Simulation summary

monoclinic CoLi3MnNiO6 in C2
functional: r²SCAN+D4
remark: the highest polar mode's
TO(Γ) frequency: 614 cm⁻¹

chalcopyrite AgAlS2
functional: HSE06+D3
volume: 20.5 Å^3/atom
measured: volume 20.80 Å³/atom (diffraction)

orthorhombic indium bromide InBr in Cmcm
functional: r²SCAN+rVV10
computed band gap: 0.99 eV
measured: band gap 2.13 eV (an indirect exciton gap, at 2 K, by wavelength-modulated absorption, on a single crystal)

tetragonal lanthanum silver antimonide LaAgSb2 in P4/nmm
functional: r²SCANh
volume: 26.8 Å^3/atom